{"formula": "C22H18Cl2N2Pd", "sg": "P-1", "case": "pressure: 6 GPa", "xc": "r²SCAN+D3(BJ)", "longest distance from Pd to its first shell of neighbours [Å]": 1.997, "change in volume [%]": -19.10}
{"formula": "Cr2RuPt", "sg": "Pmmm", "xc": "r2SCAN meta-GGA", "energy of formation [eV/atom]": 0.11}
{"formula": "Co6Ge4Pt", "sg": "P3m1", "case": "+1.5% (0001) biaxial strain", "xc": "r2SCAN meta-GGA", "net moment [μB/atom]": 0.62}
{"formula": "Mn4N", "sg": "Pm-3m", "xc": "DFT-LDA", "volume [Å³/atom]": 9.7, "measured": "volume = 11.57 Å³/atom (diffraction)"}